formula & symmetry & case & method & result & lab value \\
\hline
NdRu₃Si₃Th & P4/nmm & - & r²SCAN & energy of formation -0.93 eV per atom & - \\
FSi & P3̄m1 & - & r2SCAN+rVV10 & bulk modulus 27 GPa & - \\
EuMgO₄Si & I4̄ & - & r²SCAN & calculated least direct gap 0.80 eV & - \\
O₄TiV & Cmmm & - & r2SCAN+U & energy of formation -2.86 eV per atom & - \\
α-B₃LaO₆ & - & - & HSE06 & energy of formation -2.89 eV per atom & - \\
PaS₃Tl & Pm3̄m & gap: HSE06, wavelength: 589, thickness: 500 & r2SCAN+rVV10 with independent particles and HSE06's gap, at 589 nm & refractive index at 589 nm 3.69; birefringence at 589 nm 0.000 & - \\
Gd3Ru & Pnma & - & r²SCAN & energy of formation -0.23 eV per atom & - \\
BiCaCl₃O & Cmmm & - & r2SCAN+rVV10 & density 4.35 g/cm³; cohesive energy 3.85 eV/atom & - \\
MgMnSe₂ & Pna2₁ & - & HSE06 & calculated band gap 3.53 eV & - \\
BiCoO₃ & I4/m & - & r²SCAN & net moment 0.00 μB per atom & - \\
Li₆S₂Te & Immm & - & PBE & energy of formation -1.22 eV per atom & - \\
In₄IrK & P4/nbm & no spin & r²SCAN & density 6.49 g/cm³; cohesive energy 3.06 eV/atom; states at Fermi level 0.587 per eV per atom & - \\
CeB3C & P4/mbm & - & PBE & bulk modulus 208 GPa & - \\
ZnTa2O6 & P312 & - & HSE06 & calculated band gap 4.60 eV & ZnTa2O6 (Pbcn): band gap 4.36 eV \\
Pt₃Rb₂Te₄ & Fddd & - & r2SCAN+rVV10 & shear modulus 8 GPa; Young's modulus 22 GPa & - \\
beta-NNbO & - & - & DD-r2SCANH with spin-orbit coupling & calculated band gap 2.77 eV & NNbO (P21/c): band gap 2.1 eV (film) \\